Calculated properties

With r2SCAN, we obtain for SrCu2As2 [I4/mmm] a near-Fermi-level density of states (DOS, window half-width ≈ 0.2 eV) of 0.343 states/eV per atom.
Calculations on orthorhombic C5HfNbTa2Zr [Imm2, orthorhombic] with MACE-MPA-0 (machine-learned potential) yield a formation energy from the elements of -0.78 eV atom⁻¹.
Calculations on a neutral Al-on-Ga antisite defect in tetragonal AlGa2N4Sc [P-42m, tetragonal] (32-atom simulation cell) with PBEsol yield an average outward displacement of the defect's nearest neighbors of -0.051 Å and a maximum change in position of a host atom of 0.052 Å.
With rVV10, we obtain for hexagonal AlN (aluminum nitride) [P-6m2, hexagonal] an average volume per atom of 12.9 Å³/atom. Experiment gives AlN (P63mc) a volume of 10.43 Å³/atom (diffraction).
Calculations on a Br atom occupying a Se lattice site in orthorhombic MgSSeZn [Pmm2, orthorhombic] (1-in-8 replacement) with MACE-MPA-0 (machine-learned potential) yield a substitutional energy of 0.01 eV.
Calculations on a two-dimensional structure of monoclinic PdS4Se2Ta2 [C2/m, monoclinic] (1 layer thick) with PBE+D3(BJ) (remark: doubtful: the average over energy may be far from the value at the Fermi level itself, and can even change the other way) yield a near-Fermi-level density of states (DOS, window half-width ≈ 0.2 eV) of 0.137 states/eV per atom.
With PBE, we obtain for the (11-20) facet of rhombohedral CGeSi2 [R3m, rhombohedral] (3.4 Å thick layer) an E_surf of 0.43 J m-2.
With PBE, we obtain for a neutral P vacancy in GaAlP2 [P-4m2] (32-atom cell) an average outward displacement of the defect's nearest neighbors of -0.182 Å and a maximum change in position of a host atom of 0.249 Å.
With PBE, we obtain for a neutral vacancy on the K sublattice (next to 6 Cl) in hexagonal BrCl2K3 [P-6m2, hexagonal] (24-atom supercell, elemental reference states) an E_form of 4.62 eV.
Calculations on a neutral Ti vacancy (next to 2 C and 4 N) in Ti5CN4 [C2/m] (30-atom cell) with r2SCAN yield a near-Fermi-level density of states (DOS, window half-width ≈ 0.4 eV) of 0.287 states/eV per atom.
Calculations on a neutral As-on-P antisite defect in trigonal ordered AlP0.5As0.5 [P3m1, trigonal] ((0001) biaxial strain ε = +1.2%, 36-atom cell, relative to the pure elements) with MACE-MPA-0 (machine-learned potential) yield an E_form of 0.22 eV.
Calculations on a Hf atom occupying a W lattice site in orthorhombic WGe2 (tungsten digermanide) [Immm, orthorhombic] (doped at 1 in 9, biaxially strained by +0.8% in the (100) plane) with r2SCAN (remark: doubtful: it includes the strain energy of another functional's geometry) yield a substitutional energy of -1.34 eV.